Computed values

r²SCAN+D3(BJ) run on Pt4S3Se5 (space group P3m1), under biaxial strain of +1.2% in the (0001) plane finished: volume = 20.1 Å³/atom
MACE-MPA-0 (machine-learned potential) run on BaMnSb2 (space group I4/mmm), -1.5% uniaxial strain along [110] finished: volume = 30.6 Å³/atom [expt.: unstrained BaMnSb2 (I4/mmm): volume 31.22 Å³/atom (diffraction)]
PBEsol run on TiMoSi2 (space group R-3m) finished: volume = 15.6 Å³/atom
PBE+D3(BJ) run on NiCoO4 (space group R-3m), -1.5% uniaxial strain parallel to [11-20] finished: volume = 10.1 Å³/atom